## Ga7P6As (#44)
DFT-LDA results
remark: doubtful: it includes the strain energy of another functional's geometry
formation enthalpy: -0.37 eV per atom

## pyrochlore In2Ge2O7, at a pressure of 3 GPa
DFT (PBEsol) results
mean atomic volume: 10.4 Å3/atom
expt.: In2Ge2O7 (C2/m) at ambient pressure: volume = 12.54 Å³/atom (diffraction)

## ordered Ge0.25Si0.75 (#156), +1.5% (0001) biaxial strain
Tersoff (force field) results
frequency of the lowest Γ-point optical mode (negative values denote imaginary frequencies): 140.6 1/cm

## ScInAl2N4 (I-4), +2.4% uniaxial strain along [001], other dimensions held
DFT (PBEsol) results
remark: without LO-TO splitting
top zone-centre optical mode: 651 1/cm

## PdNi3Si8 (#123)
DFT (PBE) results
formation enthalpy: -0.31 eV per atom

## rock-salt AgCl (Fm-3m)
MACE-MPA-0 (machine-learned potential) results
mean atomic volume: 22.3 Å3/atom
expt.: volume = 21.33 Å³/atom (diffraction)

## SnGeSi2O8 (C2/m)
DFT-LDA results
hole effective mass (harmonic mean over directions): 1.311 m_e

## AuCu3Sn4 (C2)
r2SCAN meta-GGA results
average DOS within approximately ±0.4 eV of the Fermi level: 0.314 states/eV per atom

## PtNiCu3 (#160)
DFT-LDA results
net magnetization: 0.07 μB/atom

## rocksalt TaC
DFT (PBE) results
average DOS within approximately ±0.2 eV of the Fermi level: 0.322 states/eV per atom
Fermi velocity averaged over the Fermi surface: 9.466 10⁵ m/s

## L12 ZrAl3
MACE-MPA-0 (machine-learned potential) results
frequency of the lowest Γ-point optical mode (negative values denote imaginary frequencies): 195.6 1/cm

## ZrSiO4 (Cmmm), at 6 GPa
DFT (PBEsol) results
maximum first-shell Si–neighbour separation r_max: 1.872 Å
relative volume variation: -2.297 %

## ordered SnS0.5Se0.5 (#31), ε_[001] = -0.5%, uniaxial
vdW-DF-C09 results
hole effective mass (harmonic mean over directions): 0.244 m_e

## alpha-Zr, ε_[11-20] = +1%, uniaxial
DFT (PBE) results
remark: without LO-TO splitting
top zone-centre optical mode: 149 1/cm

## HfGe4SiN8 (#12)
DFT (PBE) results
hole effective mass (harmonic mean over directions): 0.457 m_e

## HfZrSn2Se8, 2D sheet, -2.4% in-plane uniaxial strain perpendicular to the shortest lattice vector
DFT (PBE) results
electron work function: 5.73 eV

## NaAgPdH4 (P4/nmm)
SevenNet-l3i5 (machine-learned potential) results
highest zone-center phonon frequency of the computed cell: 1719 1/cm
total energy with respect to the I-4m2-ordered phase: 5.556 meV/atom

## ordered GaTe0.5Se0.5 (#164)
MACE-MPA-0+D3(BJ) (machine-learned potential) results
bulk modulus K: 32 GPa

## Pb2OF2 (#12), with the lattice vectors of Sn2OF2
r²SCAN+rVV10 results
electron band mass: 0.53 m_e

## IrAl5 (#167), +1.6% (0001) biaxial strain
DFT (PBE) results
average DOS within approximately ±0.4 eV of the Fermi level: 0.443 states/eV per atom

## cubic ZnS, -1.5% (001) biaxial strain
DFT (PBE) results
remark: without LO-TO splitting
top zone-centre optical mode: 271 1/cm
expt.: unstrained ZnS (F-43m): highest zone-centre phonon = 277.5 cm⁻¹ (16 K, Raman scattering)

## ordered Mg0.375Zn0.625O (#6), +2% strain along [001], no Poisson relaxation
DFT (PBE) results
hole effective mass (harmonic mean over directions): 0.775 m_e

## Co3NiSi8 (#47), +1% (001) biaxial strain
DFT (PBEsol) results
remark: doubtful: the average over energy may be far from the value at the Fermi level itself, and can even change the other way
average DOS within approximately ±0.4 eV of the Fermi level: 0.268 states/eV per atom

## BiMn2SbO6 (#146)
MACE-MPA-0 (machine-learned potential) results
remark: without LO-TO splitting
top zone-centre optical mode: 482 1/cm